First-principles data

formula, symmetry, case, theory, remark, ionization potential [eV], experiment
Pb2SnSeTe2, P-3m1, "(10-10) surface, 15.7 Å film", DFT-LDA, -, 4.53, -
SiO2, Pna21, "(010) facet, d_slab = 10.6 Å", DFT (PBE), -, 8.03, SiO2 (amorphous): ionisation energy 9.4 eV
RbBH4, -, "thin (001)-oriented layer, ~10 Å thick, indexed on the ordered crystal's axes, outermost H replaced by F", HSE06 hybrid DFT, -, 7.43, -
In3PAs2, Imm2, "(100) facet, d_slab = 6.4 Å", HSE06 hybrid DFT, -, 5.38, -
GeSb2Se2Te2, R3m, "sheet, 1 layer", DFT-LDA, doubtful, 4.64, -
α-GeTe, -, "(11-20) facet, d_slab = 8.3 Å", DFT (PBEsol), -, 4.63, -
magnesium cadmium sulfide Mg4CdS5, R3m, "(11-20) facet, d_slab = 8.1 Å", DFT (PBE), -, 6.24, -
indium gallium aluminum nitride InGaAl2N4, P3m1, "(11-20) facet, d_slab = 6.5 Å", DFT (PBEsol), -, 5.56, -
yttrium scandium indium nitride YScInN3, -, "thin (010)-oriented layer, ~7 Å thick, indexed on the ordered crystal's axes, outermost Y replaced by La", WC, -, 3.24, -
In4AlP5, R3m, "(11-20) surface, 6.1 Å film", DFT (PBEsol), -, 5.33, -
ZrSSe, P-3m1, "sheet, 1 layer", r2SCAN meta-GGA, doubtful, 6.14, -
wurtzite MgO, P63mc, "(10-10) surface, 11.4 Å film", DFT (PBEsol), -, 5.47, MgO (Fm-3m): ionisation energy 6.7 eV (MIES)
Ca-Mg-Bi compound CaMg2Bi2, P-3m1, "(0001) facet, d_slab = 7.6 Å", HSE06@PBE, -, 4.17, -
indium gallium aluminum phosphide In2Ga2AlP5, R3m, "(11-20) facet, d_slab = 6.0 Å", DFT-LDA, -, 5.44, -
Mg3SSeTe, Imm2, "(100) surface, 10.7 Å film", PBE+D3(BJ), -, 5.44, -
strontium magnesium selenide SrMgSe2, P4/mmm, "(110) facet, d_slab = 8.9 Å", DFT (PBEsol), -, 4.54, -
InSb3Se3Te3, -, "neutral Te-on-Se antisite (site 2 of 3) in a sheet, 20-atom cell", r2SCAN meta-GGA, -, 5.26, -
1T-SnSSe, -, "atomically thin sheet, 3 layers thick", PBE+D3(BJ), doubtful, 5.67, -
gallium antimonide GaSb, -, "(110) facet, d_slab = 6.6 Å", revPBE, -, 4.54, ionisation energy 4.91 eV ((110) face)
β-NaFeO2-type LiInSe2, -, "(010) facet, d_slab = 17.1 Å", PBEsol+D3(BJ), -, 6.04, -
wurtzite AlAs, -, "(10-10) facet, d_slab = 7.0 Å", HSE03, -, 5.73, AlAs (F-43m): ionisation energy 6 eV
Sn3S4Se2, -, "phosphorus dopant on a sulfur site (site 2 of 4) in a sheet, substitution level 1/12", HSE06 hybrid DFT, doubtful, 6.42, -
Mo4Se3STe4, -, atomically thin sheet, DFT (PBEsol), doubtful, 5.69, -
Bi2Sb2SeTe5, Pm, "sheet, 1 layer", PBE+D3(BJ), doubtful, 5.08, -
rubidium tin oxide Rb2SnO2, P212121, "(100) facet, d_slab = 8.8 Å", r²SCAN+D3(BJ), -, 2.58, -
wurtzite AlSb, -, "(11-20) facet, d_slab = 6.5 Å", PBEsol+D3(BJ), -, 5.18, AlSb (F-43m): ionisation energy 5.2 eV
cubic Ag2O, Pn-3m, "(111) surface, 8.2 Å film", DFT (PBEsol), -, 5.14, -
1T-HfSe2, P-3m1, "sheet, 3 layers", DFT (PBE), -, 5.43, -
rocksalt PbSe, Fm-3m, "(001) facet, d_slab = 9.2 Å", PBE+SOC, -, 4.32, -
ferroelectric NaNO2, -, "(100) facet, d_slab = 3.5 Å", DFT (PBEsol), -, 5.80, -
zirconium titanium oxide ZrTiO4, I41/a, "(001) facet, d_slab = 10.4 Å", DFT (PBE), -, 7.35, -
YInSSe2, R3m, "atomically thin sheet, 2 layers thick", PBE+D3(BJ), doubtful, 6.90, -